Task: estimate the vdW-DF2 result for Li2MoO4 (R-3).
Answer: volume per atom 14.1 Å^3/atom
In the lab, it shows a volume of 13.49 Å³/atom (150 K, diffraction).

Q: What does r2SCAN+D3 give for β-SeCl4?
A: The E_form is -0.50 eV per atom.
In experiments on SeCl4 (C2/c), the formation enthalpy is -45 kcal/mol (298 K).

Q: What does HSE06+D3 give for K2SO4 (Pnma)?
A: The shear modulus (isotropic average) is 19.7 GPa, the orientation-averaged Young's modulus is 50.1 GPa, the Poisson coefficient ν in the isotropic approximation is 0.272, the stiffness matrix element C11 is 69.2 GPa, the stiffness matrix element C12 is 24.7 GPa and the stiffness matrix element C13 is 22.7 GPa.
Experiment gives it a shear modulus of 17.4 GPa, a Young's modulus of 44.1 GPa and a Poisson's ratio of 0.27.

Q: What does vdW-DF2 give for perovskite KCuF3 (No. 140)?
A: The length of lattice vector a is 5.993 Å and the unit cell dimension c is 8.047 Å.
Experiment gives KCuF3 (I4/mcm) a = 5.855, c = 7.852 Å (tetragonal distorted perovskite, X-ray diffraction).